Compound  Space group  System  Method  Remark  Result  measured
Mn2SbPSe6  -  atomically thin sheet  HSE06  doubtful  work function 5.6 eV  -
In2GaAlAs4  Pmm2, #25  under biaxial strain of -2.4% in the (100) plane  PET-MAD-S 1.6 (machine-learned potential)  -  mean atomic volume 25 Å3/atom  -
Sc4YInN6  Pm  -  MACE-MPA-0 (machine-learned potential)  -  ΔEf -1.5 eV atom⁻¹  -
TiVO4  Cm, #8  +1% axial strain in the [010] direction  PBE  -  lattice parameter a 12.09 Å; unit-cell parameter b 3.790 Å; lattice parameter c 6.520 Å; mass density 3.774 g/cm^3; mean distance to the closest neighbouring atom 1.837 Å; shortest Ti–neighbor distance in the first coordination shell 1.771 Å  -
WC-type NbN  -  under biaxial strain of +1% in the (0001) plane  r²SCAN  -  mean atomic volume 11 Å3/atom  unstrained NbN (P-6m2): volume = 10.44 Å³/atom (diffraction)
HfZr3Ti2N6  P-3m1, #164  +3% axial strain in the [11-20] direction  PBEsol  -  near-Fermi-level density of states (DOS, window half-width ≈ 0.4 eV) 0.348 states/eV per atom; strain energy per atom 11.18 meV per atom; uniaxial stress (tension positive) 10.85 GPa  -
Pb2BiTaO6  Amm2  -1% biaxial strain in the (001) plane  HSE06@PBE  doubtful: the step to a band edge, which was taken from another method's bands, may not hold here  computed electronic band gap 2.2 eV  -
Hf2ZrSiO8  P-4m2, #115  -  PBEsol  -  ΔEf -3.1 eV atom⁻¹  -
elpasolite (K2NaAlF6)  -  under biaxial strain of -1% in the (111) plane  PBE+D3(BJ)  -  CBM effective mass 0.53 m_e  -
cubic BaCl2  Fm-3m  -  HSE06  -  computed Eg^dir 6.843 eV  -
WGeSi  I4mm, #107  under biaxial strain of +1.5% in the (001) plane  revPBE  -  near-Fermi-level density of states (DOS, window half-width ≈ 0.2 eV) 0.163 states/eV per atom; avg. Fermi velocity vF 4.573 10⁵ m/s; strain energy per atom 8.492 meV per atom; mean biaxial stress (tension positive) 6.053 GPa  -
MoCrC2  P63/mmc, #194  under biaxial strain of +1% in the (0001) plane  PET-OMat-S (machine-learned potential)  -  strain energy per atom 3.525 meV per atom; mean biaxial stress (tension positive) 5.808 GPa  -
RuNiAl3  I4mm, #107  under biaxial strain of +1% in the (110) plane  PBE  -  strain perpendicular to the (110) plane -0.634 %  -
Cs2Ge2Cl3I3  P-4m2, #115  -  MACE-MPA-0 (machine-learned potential)  -  lowest optical phonon frequency at Γ (imaginary shown as negative) -178.2 1/cm  -
YCo5  P6/mmm  -1.5% biaxial strain in the (10-10) plane  PBE  -  lattice parameter c 3.886 Å; mass density 7.831 g/cm^3; mean distance to the closest neighbouring atom 2.472 Å; shortest Y–neighbor distance in the first coordination shell 2.829 Å; maximum first-shell Y–neighbour separation r_max 3.149 Å; strain perpendicular to the (10-10) plane 1.690 %  unstrained YCo5 (CaCu5 type, P6/mmm): a = 4.935, c = 3.964 Å, density = 7.618 g/cm³ (X-ray density)
Ti3VC2N2  R-3m, #166  -0.8% axial strain in the [0001] direction  GFN1-xTB (tight binding)  -  strain energy per atom 0.391 meV per atom; uniaxial stress (tension positive) -2.492 GPa  -
Sr3MgO4  P4/mmm, #123  keeping the Ca3MgO4 lattice  PBEsol  -  mean distance to the closest neighbouring atom 2.192 Å; avg. NN distance at the Sr site (6 neighbors) 2.361 Å  -
TiMoTe4  P-6m2  +2.4% biaxial strain in the (0001) plane  LDA  -  near-Fermi-level density of states (DOS, window half-width ≈ 0.2 eV) 0.348 states/eV per atom; strain energy per atom 10.17 meV per atom; mean biaxial stress (tension positive) 2.790 GPa  -
ordered Ge0.25Sn0.75  P2/m, #10  -  PET-OMAD-S (machine-learned potential)  -  B0 44 GPa  -
CoCuSn2  P-3m1, #164  under biaxial strain of -1.6% in the (11-20) plane  PET-OMat-S (machine-learned potential)  -  mean atomic volume 18 Å3/atom  -
chalcopyrite MgSiP2  -  +1.6% axial strain along [001] at fixed cross-section  SCAN  -  CBM effective mass 0.35 m_e  -
EuY2Se4  Pnma, #62  -  PBE+U  -  ΔEf -2.2 eV atom⁻¹  -
L12 Pt3Sn  -  -  r²SCAN  -  near-Fermi-level density of states (DOS, window half-width ≈ 0.2 eV) 0.269 states/eV per atom; avg. Fermi velocity vF 3.274 10⁵ m/s  -
LiCoFeF6  P321, #150  -  PBE+U  -  mean atomic volume 11 Å3/atom  -